Calculated properties

* B2 RuNb: PET-MAD-S 1.6 (machine-learned potential) (remark: without LO-TO splitting) top zone-centre optical mode 177 cm-1
* tetragonal SnO, +3.6% biaxial strain in the (001) plane: PBE+D3(BJ) (remark: without LO-TO splitting) top zone-centre optical mode 388 cm-1
* trigonal Al2PAs [P3m1], -3% uniaxial strain along [0001], other dimensions held: PBEsol (remark: without LO-TO splitting) top zone-centre optical mode 434 cm-1
* In2AsP [P-4m2], +2% uniaxial strain along [001]: GFN1-xTB (tight binding) (remark: without LO-TO splitting) top zone-centre optical mode 324 cm-1
* trigonal InGaSb2 [P3m1]: PET-MAD-S 1.6 (machine-learned potential) (remark: without LO-TO splitting) top zone-centre optical mode 205 cm-1
* rhombohedral ScInO3 [R32]: SevenNet-0 (machine-learned potential) (remark: without LO-TO splitting) top zone-centre optical mode 586 cm-1
* Pb3Se2Te [P-3m1], +0.75% biaxial strain in the (0001) plane: PW91 (remark: without LO-TO splitting) top zone-centre optical mode 136 cm-1
* Ga4TeSe3 [P3m1], +1% uniaxial strain along [0001], other dimensions held: SevenNet-0+D3(BJ) (machine-learned potential) (remark: without LO-TO splitting) top zone-centre optical mode 281 cm-1
* Cs2Sn2Cl3Br3 [Cm]: MACE-MPA-0 (machine-learned potential) (remark: without LO-TO splitting) top zone-centre optical mode 218 cm-1
* hexagonal GaNbC2 [P6_3mc]: SevenNet-l3i5 (machine-learned potential) (remark: without LO-TO splitting) top zone-centre optical mode 809 cm-1
* cubic CdAl2S4 [Fd-3m], on the lattice of ZnAl2S4: PBEsol (remark: without LO-TO splitting) top zone-centre optical mode 493 cm-1; vs experimental value: unstrained CdAl2S4 (I-4): highest zone-centre phonon 449 cm⁻¹ (single crystal, Raman scattering)
* tetragonal LiSr4Mg [I422]: MACE-MPA-0 (machine-learned potential) (remark: without LO-TO splitting) top zone-centre optical mode 221 cm-1
* orthorhombic HfNb4N5 [Immm]: PET-MAD-S 1.6 (machine-learned potential) (remark: without LO-TO splitting) top zone-centre optical mode 598 cm-1
* rock-salt CaO: r²SCAN (remark: without LO-TO splitting) top zone-centre optical mode 283 cm-1; vs experimental value: highest zone-centre phonon 295 cm⁻¹ (infrared dielectric response)
* hexagonal CdS [P6_3mc], on the lattice of CdSe: PBE+D4 (remark: without LO-TO splitting) top zone-centre optical mode 243 cm-1; vs experimental value: CdS (F-43m): highest zone-centre phonon 246 cm⁻¹ (film, 4.1 nm, 100 K, in situ resonant Raman)
* hexagonal MgIr6Ga6 [P6/mmm]: MACE-MPA-0 (machine-learned potential) (remark: without LO-TO splitting) top zone-centre optical mode 267 cm-1